monoclinic AuBr$_{2}$ClCs (Cm) | DFT (PBEsol) | hole effective mass (harmonic mean over directions): 0.104 mₑ
1T-PtTe$_{2}$ | PBE+D3(BJ) | cell volume per atom: 24.1 Å³ per atom [measured: volume 24.43 Å³/atom (diffraction)]
orthorhombic Al$_{4}$Co$_{2}$IrNi (Pmm2) | WC | mean density of states in a window of roughly ±0.2 eV centred on E$_{F}$: 0.499 states/eV per atom | spin polarisation of the electronic states near the Fermi level: 10.36 % | maximum spin magnetic moment on a single atom: 0.423 μ_B
cubic Mo$_{6}$PtTi (Pm$\bar{3}$) | PET-OMAD-S (machine-learned potential) | G$_{H}$: 104.7 GPa | aggregate Young's modulus Y (VRH): 274.9 GPa | C11: 435.9 GPa | C12: 148.5 GPa | C44: 84.58 GPa